Calculated properties

Ti2Ga in P63/mmc; rMS-RPBEl; density of states within about 0.2 eV of the Fermi level: 1.128 states/eV per atom
hexagonal Cu6 Ge2 S1 in #189; MS-PBEl; density of states within about 0.2 eV of the Fermi level: 0.293 states/eV per atom
Mo2Ga2C in P63/mmc; rev-vdW-DF2; density of states within about 0.2 eV of the Fermi level: 0.420 states/eV per atom
tetragonal tin carbide (Sn<sub>2</sub>C<sub>3</sub>) in #119; revTPSS; density of states within about 0.2 eV of the Fermi level: 0.070 states/eV per atom
YNiAg in Cmcm; r2SCAN+rVV10; density of states within about 0.2 eV of the Fermi level: 0.562 states/eV per atom
beta-ErH2 in Fm-3m, -2% biaxial strain in the (110) plane; DFT (PBEsol); density of states within about 0.2 eV of the Fermi level: 2.216 states/eV per atom; mean Fermi velocity: 0.702 10⁵ m/s; spin polarisation near the Fermi level: -89.76 %; largest spin moment on one atom: 2.538 μB; energy relative to the unstrained cell: 10.89 meV/atom; mean in-plane stress, positive in tension: -4.220 GPa; vs experimental value: unstrained ErH2 (Fm-3m): ordered moment 2.75 μB (powder, for Er, 166Er Mössbauer hyperfine field)
PtNO2F6 in Cmmm, at 6 GPa; BLYP+SOC (remark: doubtful: the run may have ended in a false, metastable or unconverged electronic or spin state); density of states within about 0.2 eV of the Fermi level: 0.509 states/eV per atom; largest spin moment on one atom: 0.063 μB; largest orbital moment on one atom, in size: 0.117 μB
B2 RhAl in #221; r2SCAN-L; density of states within about 0.2 eV of the Fermi level: 0.302 states/eV per atom; mean Fermi velocity: 5.323 10⁵ m/s
ZrPtCuAl in F-43m; DFT (PBEsol); density of states within about 0.2 eV of the Fermi level: 0.373 states/eV per atom; mean Fermi velocity: 3.728 10⁵ m/s; shear modulus (Hill average): 27.91 GPa; Young's modulus (Hill average): 79.36 GPa; elastic constant C11: 192.8 GPa; elastic constant C12: 156.8 GPa
tetragonal ruthenium palladium nickel germanide (RuPd<sub>2</sub>NiGe<sub>2</sub>) in #115, uniaxial [001] strain of +1.5%; DFT (r2SCAN); density of states within about 0.2 eV of the Fermi level: 0.741 states/eV per atom; energy relative to the unstrained cell: 1.567 meV/atom; uniaxial stress, positive in tension: 2.184 GPa
rhombohedral Sb in R-3m, +3.38% shear strain between [1-100] and [0001]; LDA (VWN); density of states within about 0.2 eV of the Fermi level: 0.075 states/eV per atom
Al6ZrSn in Amm2; GAM (remark: doubtful); density of states within about 0.2 eV of the Fermi level: 0.467 states/eV per atom